First-principles data

PBEsol run on AgHgN in P-6m2 finished: DOS within ~0.2 eV of E_F = 0.117 states/eV per atom
GW (G₀W₀@PBE) run on Al2PAs in R3m, uniaxially strained by +3% along [0001] finished: calculated band gap E_g = 1.92 eV
PBE run on Cu3Sn in P-3m1, pressurized to 2 GPa (remark: doubtful) finished: average Fermi velocity = 9.330 10⁵ m/s
LDA run on NbWTi2O8 in Immm, uniaxially strained by +1.5% along [100] finished: atomic volume = 10.8 Å³ per atom
PBEsol run on InGa3N4 in P3m1, +1% isotropic strain within the (0001) plane finished: calculated direct gap E_g,dir = 0.687 eV [observed: InGa3N4 (alloy, P63mc): band gap 2.55 eV (film, 105 nm, 295 K, optical transmission)]
PBEsol run on InAl4P5 in R3m finished: a = 3.924 Å, c = 48.11 Å, mass density = 2.932 g/cm³, mean nearest-neighbour (NN) spacing = 2.379 Å, shortest In–X distance (X in the first shell) = 2.475 Å, d_max from In to its first coordination shell = 2.538 Å
PBEsol run on Ga4PAs2Sb in Cm (remark: doubtful) finished: G_H = 39.65 GPa, Young's modulus (Voigt–Reuss–Hill average) = 98.80 GPa, ν (Hill average) = 0.246, H_V (empirical estimate) = 5.987 GPa, polycrystalline longitudinal sound velocity = 4.775 km s⁻¹, shear sound speed (polycrystalline) = 2.772 km s⁻¹
PBE+D3 run on Ga3Al2Sb5 in R3m, uniaxially strained by +3% along [11-20] (remark: doubtful: the gap is so narrow that the bands may be crossed or inverted) finished: calculated band gap E_g = 0.03 eV [observed: Al0.4Ga0.6Sb (alloy, F-43m): band gap 1.16 eV (300 K, cast ingot, p-type 8.6e17 to 2.8e18 cm-3, optical)]
PBE run on CaS in Fm-3m, on the lattice of CaSe finished: CBM effective mass = 0.48 m_e
PBE run on Ba2SrTi3O9 in P4/mmm, uniaxially strained by +1% along [001] finished: a = 3.982 Å, c = 12.10 Å, mass density = 5.627 g/cm³, mean nearest-neighbour (NN) spacing = 2.154 Å, shortest O–X distance (X in the first shell) = 1.962 Å, d_max from O to its first coordination shell = 2.047 Å
LDA run on TaNbC2 in P-6, +1.5% isotropic strain within the (0001) plane finished: DOS within ~0.4 eV of E_F = 0.557 states/eV per atom, ΔE vs. the undeformed cell = 5.503 meV per atom, average in-plane stress (tensile positive) = 4.838 GPa
LDA (VWN) run on YGa5N6 in P2/m finished: calculated band gap E_g = 0.00 eV
AM05 run on matlockite-type CaFCl finished: G_H = 28.17 GPa, Young's modulus (Voigt–Reuss–Hill average) = 72.21 GPa, C11 = 98.10 GPa, C12 = 30.13 GPa, C13 = 43.28 GPa
LDA run on Sb2Te3, sheet finished: CBM effective mass = 0.10 m_e
r2SCAN run on YTe2I2, sheet finished: E_vac − E_CBM = 4.55 eV
PBE0@PBE run on lonsdaleite (carbon) in P63/mmc, pressurized to 2 GPa finished: calculated band gap E_g = 4.97 eV [observed: C (diamond, Fd-3m) at ambient pressure: band gap 5.47 eV]